First-principles data

When the neutral selenium vacancy in a sheet of ordered NiSe0.5S1.5 (36-atom cell) is calculated with HSEsol, the calculated max. energy gap near EF is 0.601 eV and the calculated gap between the highest occupied and lowest unoccupied levels is 0.601 eV.
When a neutral Br vacancy (site 2 of 3) in MoBr4 (C2/m) (30-atom cell) is calculated with HSE06, the calculated max. energy gap near EF is 0.297 eV, the calculated gap between the highest occupied and lowest unoccupied levels is 0.297 eV, the total spin magnetic moment of the cell is 7 Bohr magnetons and the maximum atom-resolved spin moment is 1.155 Bohr magnetons.
When Fe substituting for In in wolframite-type InVO4 (P2/c) (1 in 4) is calculated with RS-DDH, the calculated max. energy gap near EF is 3.177 eV, the calculated gap between the highest occupied and lowest unoccupied levels is 3.177 eV, the total spin magnetic moment of the cell is 5 Bohr magnetons and the maximum atom-resolved spin moment is 4.038 Bohr magnetons.
When a gadolinium substitutional on tantalum in double perovskite Sr2AlTaO6 (#225) (1 in 4) is calculated with HSE06, the calculated max. energy gap near EF is 4.554 eV, the calculated gap between the highest occupied and lowest unoccupied levels is 0.000 eV, the total spin magnetic moment of the cell is 5 Bohr magnetons and the maximum atom-resolved spin moment is 6.750 Bohr magnetons.
We ran HSE06 on a phosphorus substitutional on oxygen (site 4 of 4) in NbVO5 (#62) (1 in 20) and found that its calculated max. energy gap near EF is 1.344 eV, its calculated gap between the highest occupied and lowest unoccupied levels is 1.344 eV, its total spin magnetic moment of the cell is 1 Bohr magnetons and its maximum atom-resolved spin moment is 0.440 Bohr magnetons.
When a tin substitutional on indium (next to 2 As and 2 P) in ordered In0.8Al0.2P0.2As0.8 (#119) (1 in 12) is calculated with HSE06, the calculated max. energy gap near EF is 0.701 eV and the calculated gap between the highest occupied and lowest unoccupied levels is 0.000 eV.
We ran HSE06 on the neutral magnesium vacancy in ordered Mg0.25Cd0.5Zn0.25Te (#25) (32-atom cell) and found that its calculated max. energy gap near EF is 1.630 eV, its total spin magnetic moment of the cell is 2 Bohr magnetons and its maximum atom-resolved spin moment is 0.223 Bohr magnetons.
When Cs4HClBr2 (#10) is calculated with HSEsol, the calculated max. energy gap near EF is 4.213 eV and the calculated gap between the highest occupied and lowest unoccupied levels is 4.213 eV.
We ran TPSSh on BaYF5 (#123) and found that its calculated max. energy gap near EF is 7.976 eV and its calculated gap between the highest occupied and lowest unoccupied levels is 7.976 eV.
We ran TASK on MnSb4Se7 (#12) (remark: not the ground state) and found that its calculated max. energy gap near EF is 0.858 eV and its calculated gap between the highest occupied and lowest unoccupied levels is 0.858 eV.
When Li2CuAsS4 (#121) is calculated with HSE06, the calculated max. energy gap near EF is 2.038 eV and the calculated gap between the highest occupied and lowest unoccupied levels is 2.038 eV.
We ran HISS+SOC on the neutral sulfur vacancy (next to 3 Mg and 3 Pb) in MgPb2S2Se (#156) (24-atom cell) and found that its calculated max. energy gap near EF is 0.418 eV and its calculated gap between the highest occupied and lowest unoccupied levels is 0.418 eV.
When a mercury substitutional on zinc in HZnOF (#62) (1 in 8) is calculated with HSE06, the calculated max. energy gap near EF is 3.803 eV and the calculated gap between the highest occupied and lowest unoccupied levels is 3.803 eV. Experiment gives undoped HZnOF (Pna21) an optical gap of 3.25 eV (298 K, indirect transition assumed, UV-Vis Tauc plot).
We ran BEEF-vdW on Al substituting for Zn in Cd3ZnSSe3 (Amm2) (1 in 4) and found that its calculated max. energy gap near EF is 0.839 eV and its calculated gap between the highest occupied and lowest unoccupied levels is 0.000 eV.
When Mg3Ni5O8 (#166) is calculated with HSE06 (remark: not the ground state), the calculated max. energy gap near EF is 3.564 eV, the calculated gap between the highest occupied and lowest unoccupied levels is 3.564 eV and the maximum atom-resolved spin moment is 1.758 Bohr magnetons.
When neutral interstitial lithium in NaAgCl6 (#2) (32-atom cell) is calculated with HSE06+D3(BJ), the calculated max. energy gap near EF is 1.019 eV, the calculated gap between the highest occupied and lowest unoccupied levels is 0.284 eV, the total spin magnetic moment of the cell is 1 Bohr magnetons and the maximum atom-resolved spin moment is 0.383 Bohr magnetons.
We ran rev-vdW-DF2 on the neutral indium vacancy (4-fold site) in hexagonal ZnIn2S4 (#186) (42-atom cell) (remark: doubtful: the moment doesn't fit the electron count, so bands are partly filled on this k-mesh) and found that its calculated max. energy gap near EF is 0.368 eV and its calculated gap between the highest occupied and lowest unoccupied levels is 0.000 eV. Measurements on undoped ZnIn2S4 (hexagonal, P63mc) find a band gap of 2.4 eV (powder, UV-vis diffuse reflectance).
When a carbon substitutional on phosphorus (site 1 of 4) in GaAl5P4As2 (#8) (25% C) is calculated with LDA, the calculated max. energy gap near EF is 0.754 eV and the calculated gap between the highest occupied and lowest unoccupied levels is 0.000 eV.
When a neutral Mg vacancy in MgY2HfO6 (R3) (40-atom cell) is calculated with r2SCAN+D3(BJ) (remark: doubtful: the cell isn't fully relaxed), the calculated max. energy gap near EF is 4.617 eV and the calculated gap between the highest occupied and lowest unoccupied levels is 0.074 eV.
We ran M05-2X on rhombohedral Sb2Te3 and found that its calculated max. energy gap near EF is 2.252 eV and its calculated gap between the highest occupied and lowest unoccupied levels is 2.252 eV. Experimentally, Sb2Te3 (R-3m) has a band gap of 0.3 eV (300 K).
When a lead substitutional on titanium in TiO2-II (#60) (1 in 8) is calculated with LDA, the calculated max. energy gap near EF is 1.908 eV and the calculated gap between the highest occupied and lowest unoccupied levels is 1.908 eV. Experiment gives TiO2 (Pbcn) an optical gap of 3.18 eV (nanostructure, roughly, taken as an indirect gap, at an unstated temperature, by EELS and diffuse reflectance, on a nanocrystalline powder).
We ran PBEsol on a cadmium substitutional on boron in NaBTiO4 (#82) (1 in 5) and found that its calculated max. energy gap near EF is 4.075 eV and its calculated gap between the highest occupied and lowest unoccupied levels is 0.000 eV.
When a phosphorus substitutional on sulfur (site 1 of 5) in Zr2Sn3S5Se5 (#1) (1 in 10) is calculated with HLE17, the calculated max. energy gap near EF is 0.263 eV and the calculated gap between the highest occupied and lowest unoccupied levels is 0.000 eV.
We ran DD-r2SCANH on a cerium substitutional on strontium in Sr2SnO4 (#138) (1 in 8) (remark: doubtful: the moment doesn't fit the electron count, so bands are partly filled on this k-mesh) and found that its calculated max. energy gap near EF is 2.168 eV, its calculated gap between the highest occupied and lowest unoccupied levels is 0.000 eV, its total spin magnetic moment of the cell is 1 Bohr magnetons and its maximum atom-resolved spin moment is 0.976 Bohr magnetons. When undoped Sr2SnO4 (Cmce) is measured, the optical gap is 4.6 eV (roughly, at an unstated temperature, by optical absorption).
We ran r²SCAN on the neutral lead vacancy (site 1 of 5) in Pb5SnS5Te (#8) (36-atom cell) and found that its calculated max. energy gap near EF is 1.243 eV and its calculated gap between the highest occupied and lowest unoccupied levels is 1.243 eV.
When neutral interstitial oxygen in ordered In0.375Ga0.25Al0.375P (#6) (32-atom cell) is calculated with HSE06, the calculated max. energy gap near EF is 1.877 eV and the calculated gap between the highest occupied and lowest unoccupied levels is 1.877 eV.
When H substituting for O (site 2 of 3) in CaSeO3 (P21/c) (1 in 24) is calculated with HSE06, the calculated max. energy gap near EF is 2.067 eV, the calculated gap between the highest occupied and lowest unoccupied levels is 1.872 eV, the total spin magnetic moment of the cell is 1 Bohr magnetons and the maximum atom-resolved spin moment is 0.227 Bohr magnetons.
We ran HSE06 on a neutral Se interstitial in SnGe4SSe4 (Cm) (30-atom cell) and found that its calculated max. energy gap near EF is 0.364 eV and its calculated gap between the highest occupied and lowest unoccupied levels is 0.364 eV.
We ran HSE06 on Mo2RuSe4 (P-1) and found that its calculated max. energy gap near EF is 0.952 eV and its calculated gap between the highest occupied and lowest unoccupied levels is 0.952 eV. Measurements on Mo2RuSe4 (Chevrel phase, R-3) find a band gap of 1.3 eV.
We ran HSE06 on Mg substituting for Li (site 2 of 2) in hexagonal LiO (P63/mmc) (1 in 16) (remark: doubtful) and found that its calculated max. energy gap near EF is 1.810 eV. When undoped LiO (P63/mmc) is measured, the optical gap is 3.0 eV (powder, 295 K, UV/Vis diffuse reflectance).
We ran HSE06 on the neutral fluorine vacancy (site 2 of 3) in BaSn2F5I (#51) (36-atom cell) and found that its calculated max. energy gap near EF is 1.524 eV, its calculated gap between the highest occupied and lowest unoccupied levels is 1.082 eV, its total spin magnetic moment of the cell is 1 Bohr magnetons and its maximum atom-resolved spin moment is 0.054 Bohr magnetons.
When the neutral titanium vacancy in Ba2TiSnO6 (#225) (40-atom cell) is calculated with HLE16, the calculated max. energy gap near EF is 2.477 eV and the calculated gap between the highest occupied and lowest unoccupied levels is 0.000 eV.